Within PBE+D3(BJ), BiSbTe3 in Pmc21 ((001) plane strained biaxially by -0.8%) (remark: doubtful: the gap is so narrow that the bands may be inverted) is found to have a mean electron effective mass of 0.21 m_e.

Within DFT-r2SCAN, AlB2-type HfB2 (-1.6% [0001] uniaxial strain) (remark: without LO-TO splitting) is found to have a highest zone-center phonon frequency of 804 cm-1.

wurtzite BeTe in P63mc was studied in DFT (LDA) (remark: doubtful: it includes the strain energy of another functional's geometry), where its energy relative to the zinc blende structure equals 4.48 meV/atom.

Within DFT-r2SCAN, WHfCSi in R3m ((0001) plane strained biaxially by -1.6%) is found to have a density of states within about 0.2 eV of the Fermi level of 0.369 states/eV per atom, a mean Fermi velocity of 3.904 10⁵ m/s, an energy relative to the unstrained cell of 5.791 meV/atom and a mean in-plane stress, positive in tension of -3.851 GPa.

Within PET-OMat-S (machine-learned potential), Pd2GeSi in Pmn21 is found to have a formation energy of -0.48 eV/atom.

Within DFT-PBEsol, SnSb in P6/mmm (P = 3 GPa) is found to have a density of states within about 0.2 eV of the Fermi level of 0.488 states/eV per atom and a mean Fermi velocity of 13.95 10⁵ m/s.

Within DFT-PBEsol, CrInO3 in R3c is found to have a net magnetic moment of 0.60 μB/atom.

Within DFT-PBE, NbGaLu4O10 in Cc (remark: doubtful) is found to have a hole mass (harmonic mean over directions) of 6.079 m_e.

SnSi7 in Amm2 (+2% biaxial strain in (001), no Poisson relaxation) was studied in DFT-r2SCAN, where its energy relative to the unstrained cell equals 10.70 meV/atom and its mean in-plane stress, positive in tension equals 3.759 GPa.

Within DFT-HSE06, Cd4TeS3 in P-43m (+0.8% [111] uniaxial strain) is found to have a calculated band gap of 1.42 eV.

Sb2S3 in P-3m1 was studied in PET-OMat-S+D3(BJ) (machine-learned potential), where its volume equals 24.1 Å³/atom. Experiment gives Sb2S3 (Pnma) a volume of 24.25 Å³/atom (173 K, diffraction).

Within DFT-PBE, AlCoMoTi in Pmmm ((010) plane strained biaxially by +3%) is found to have a density of states within about 0.2 eV of the Fermi level of 1.158 states/eV per atom, a mean Fermi velocity of 2.875 10⁵ m/s, an energy relative to the unstrained cell of 20.20 meV/atom and a mean in-plane stress, positive in tension of 7.379 GPa.